First-principles data

Task: estimate the r2SCAN+rVV10 result for Zr_Fe (next to 8 Fe) in D03 Fe₃Ga (1 in 24) (remark: doubtful: it includes the strain energy of another functional's geometry).
Answer: substitution energy E_sub 0.59 eV

Task: estimate the DFT (PBEsol) result for Si substituting for Ga in SrCuGa2Al (I-4m2) (1 in 10).
Answer: near-Fermi-level density of states (DOS, window half-width ≈ 0.4 eV) 0.341 states/eV per atom

Task: estimate the DFT (r2SCAN) result for SrAgAuSnS4 (C2).
Answer: volume per atom 25.0 Å^3/atom

Task: estimate the r2SCAN+D4 result for neutral Be_Cu in Be1 Cl4 Cu2 (No. 121) (35-atom cell, from the pure elements) (remark: doubtful: it includes the strain energy of another functional's geometry).
Answer: energy of formation 1.22 eV

Q: What does evGW0@PBEsol give for Pb1 S2 Sn1 (No. 14)?
A: The theoretical direct gap Eg,dir is 1.306 eV.

Task: estimate the AM05 result for Al3 Mo2 V2 (No. 166).
Answer: near-Fermi-level density of states (DOS, window half-width ≈ 0.2 eV) 0.769 states/eV per atom

Task: estimate the rev-vdW-DF2 result for neutral V_B in B1 Ba2 Ge2 Ir2 (No. 12) (28-atom cell, from the pure elements) (remark: doubtful: it includes the strain energy of another functional's geometry).
Answer: energy of formation 1.82 eV

Task: estimate the DFT (r2SCAN) result for neutral Pd_Ga in Ga2 Pd1 Ru1 (No. 225) (32-atom cell, from the pure elements).
Answer: energy of formation 0.44 eV

Task: estimate the DFT (PBEsol) result for neutral V_Mn in Mg2 Mn1 Rh3 (No. 123) (24-atom cell).
Answer: near-Fermi-level density of states (DOS, window half-width ≈ 0.4 eV) 0.795 states/eV per atom, spin polarization near the Fermi level 9.64 %, cell spin magnetic moment 2.962 μB and highest spin magnetic moment among all atomic sites 3.268 μB

Q: What does DFT (PBEsol) give for the (100) surface of Au2Zn2In (P4/mbm) (3.9 Å film)?
A: The near-Fermi-level density of states (DOS, window half-width ≈ 0.2 eV) is 0.356 states/eV per atom.

Task: estimate the hybrid DFT (HSE06) result for a neutral Ge interstitial in Si5Ge4Sn (Cm) (30-atom cell).
Answer: theoretical max. energy gap near EF 0.510 eV and theoretical E_gap (HOMO-LUMO) 0.000 eV

Task: estimate the hybrid DFT (HSE06) result for the Au5 Y3 (101̄0) surface (No. 189) (18.9 Å film).
Answer: near-Fermi-level density of states (DOS, window half-width ≈ 0.2 eV) 0.529 states/eV per atom

Task: estimate the hybrid DFT (HSE06) result for the ordered Rb₀.₅K₁.₅NaAs (112̄0) surface (No. 156) (10.6 Å film).
Answer: surface energy σ 0.30 J m-2

Q: What does hybrid DFT (HSE06) give for Co1 Nb3 Rh1 V3 (No. 146)?
A: The near-Fermi-level density of states (DOS, window half-width ≈ 0.4 eV) is 0.595 states/eV per atom, the GH is 100.6 GPa, the Hill-averaged Young's modulus is 262.7 GPa, the largest normal-mode wavenumber at the simulation cell's Brillouin-zone center is 349.4 cm^-1, the formation energy referenced to the Pm3̄ phases of Nb₆CoRh and V₆CoRh is 49.35 meV per atom and the νH is 0.306.

Task: estimate the DFT (r2SCAN) result for Br1 I2 Pt1 (No. 15).
Answer: lattice parameter a 6.945 Å, b lattice parameter 11.91 Å, lattice parameter c 13.15 Å, crystal density 6.585 g/cc, nearest-neighbor distance averaged over all atoms 2.566 Å and β (conventional cell) 101.3 deg

Q: What does r2SCAN+D3(BJ) give for the Ti1 V1 (001) surface (No. 129) (19.3 Å film)?
A: The surface energy σ is 2.02 J m-2.

Task: estimate the WC result for the Ir1 W1 (110) surface (No. 123) (7.8 Å film).
Answer: workfunction 4.93 eV

Q: What does DFT (r2SCAN) give for Cs4 Cu1 Rb1 Sb2 (No. 166)?
A: The harmonic mean of the directional hole effective masses is 1.041 m0.

Task: estimate the HSE06+D3 result for a freestanding sheet of Cl2 N2 S3 (No. 4) (3 layers).
Answer: nearest-neighbor distance averaged over all atoms 1.795 Å, height difference Δz between the highest and lowest atoms 11.94 Å and average interlayer spacing 4.562 Å

Task: estimate the hybrid DFT (HSE06) result for the ordered AlP₀.₄Sb₀.₆ (100) surface (No. 119) (6.2 Å film).
Answer: theoretical energy band gap 0.27 eV

Q: What does DFT (r2SCAN) give for Al2 Cu3 Zn1 (No. 74)?
A: The near-Fermi-level density of states (DOS, window half-width ≈ 0.4 eV) is 0.173 states/eV per atom.

Q: What does DFT (r2SCAN) give for neutral P_Ga (next to 3 As and 1 P) in As3 Ga5 In1 P3 (No. 25) (24-atom cell, from the pure elements) (remark: doubtful)?
A: The energy of formation is 2.90 eV.

Task: estimate the hybrid DFT (HSE06) result for alpha-cristobalite SiO₂ (No. 92).
Answer: theoretical direct gap Eg,dir 7.421 eV
Measurements on SiO2 (P42/mnm) find an optical gap of 8.75 eV (single crystal, 290 K, optical absorption threshold).

Q: What does DFT (LDA) give for ordered Ga₀.₂Al₀.₈P₀.₄As₀.₆ (No. 119)?
A: The theoretical energy band gap is 1.38 eV.